First-principles data

[MACE-MPA-0 (machine-learned potential)] rock-salt SnTe in Fm-3m: G_Hill = 20.75 GPa, VRH Young's modulus = 52.61 GPa, C11 = 97.22 GPa, C12 = 8.01 GPa, C44 = 11.72 GPa, Voigt-Reuss-Hill Poisson ratio ν_VRH = 0.268; vs experimental value: shear modulus = 20.8 GPa (isotropic average of measured elastic constants), Young's modulus = 51.2 GPa (ultrasonic pulse echo), C11 = 112.5 GPa (298 K), C12 = 7.5 GPa (298 K), C44 = 11.72 GPa (298 K), Poisson's ratio = 0.3 (ultrasonic pulse echo)
[LDA] chalcopyrite ZnGeAs2 in I-42d: G_Hill = 38.90 GPa, VRH Young's modulus = 98.37 GPa, C11 = 105.1 GPa, C12 = 53.01 GPa, C13 = 51.78 GPa, C33 = 103.0 GPa